Computed values

iridium trisilicide (IrSi3) (P6_3mc) was studied in optB88-vdW, where its volume equals 16 Å³ per atom. Experiment gives IrSi3 (P63mc) a volume of 13.57 Å³/atom (diffraction).
K1 Sb1 Se2 (P-1) was studied in HSE06+D3, where its volume equals 28 Å³ per atom. Experiment gives it a volume of 30.48 Å³/atom (diffraction).
Within DFT-PBE, C40 niobium disilicide (P6_222) is found to have a volume of 15 Å³ per atom. In experiments on it, the volume is 14.60 Å³/atom (diffraction).
Within MS2, rhombohedral Bi2Se3 (R-3m) is found to have a volume of 30 Å³ per atom. As measured, Bi2Se3 (R-3m) has a volume of 28.38 Å³/atom (diffraction).
sodium sulphite (Na2SO3) (P-3) was studied in DFT (LDA), where its volume equals 12 Å³ per atom. When it is measured, the volume is 13.10 Å³/atom (diffraction).
Na6 O1 S8 Si3 (P2_1/c) was studied in DFT-r2SCAN, where its volume equals 22 Å³ per atom.
antifluorite sodium selenide was studied in r²SCAN+rVV10, where its volume equals 26 Å³ per atom. As measured, it has a volume of 26.31 Å³/atom (diffraction).
dithallium tritelluride (Tl2Te3) (Cc) was studied in r²SCANh, where its volume equals 37 Å³ per atom. In experiments on it, the volume is 32.91 Å³/atom (diffraction).
Within revPBE+D3, Ba1 O11 V6 (P6_3/mmc) is found to have a volume of 11 Å³ per atom.
Within AM05, inverse spinel magnesium ferrite (Imma) is found to have a volume of 10 Å³ per atom. When MgFe2O4 (P4122) is measured, the volume is 9.98 Å³/atom (diffraction).
C15 LaRh2 (Fd-3m) was studied in BEEF-vdW, where its volume equals 19 Å³ per atom. In the lab, it shows a volume of 18.63 Å³/atom (diffraction).
Within HSE06+D3, barium azide (Ba(N3)2) (P2_1/m) is found to have a volume of 16 Å³ per atom.
chromium(II) orthosilicate (Cr2SiO4) (Fddd) was studied in B3LYP, where its volume equals 12 Å³ per atom. As measured, it has a volume of 10.89 Å³/atom (diffraction).
rhombohedral BiFeO3 (R3c) was studied in optB88-vdW, where its volume equals 13 Å³ per atom. In experiments on it, the volume is 12.48 Å³/atom (diffraction).
Within MS2, L12 Pd3Pb is found to have a volume of 16 Å³ per atom. Experiment gives Pd3Pb (Pm-3m) a volume of 16.16 Å³/atom (diffraction).
Within DFT-PBEsol, Eu1 Li1 P1 Se4 (Ama2) is found to have a volume of 24 Å³ per atom.
DyFeO3 (Pnma) was studied in RPBE, where its volume equals 12 Å³ per atom. In the lab, DyFeO3 (Pnma) shows a volume of 11.31 Å³/atom (293 K, diffraction).
Within rev-vdW-DF2, szomolnokite (FeSO4·H2O) is found to have a volume of 10 Å³ per atom. When it is measured, the volume is 10.12 Å³/atom (298 K, diffraction).
Within revTPSS, RbPb2Cl5 (P21/c) is found to have a volume of 29 Å³ per atom.
Within r²SCAN+D3, beta-cadmium diphosphide (P4_32_12) is found to have a volume of 23 Å³ per atom. Measurements on it find a volume of 23.04 Å³/atom (diffraction).
rocksalt cadmium(II) oxide was studied in DFT-HSE06, where its volume equals 13 Å³ per atom. As measured, it has a volume of 12.94 Å³/atom (diffraction).
tetragonal BTO (P4mm) was studied in DFT-r2SCAN, where its volume equals 13 Å³ per atom. Measurements on it find a volume of 12.86 Å³/atom (diffraction).
gupeiite (triiron silicide) was studied in rev-vdW-DF2, where its volume equals 11 Å³ per atom. Experimentally, it has a volume of 11.34 Å³/atom (diffraction).
C15 NbCr2 (Fd-3m) was studied in r²SCANh, where its volume equals 14 Å³ per atom. Measurements on NbCr2 (Fd-3m) find a volume of 14.13 Å³/atom (diffraction).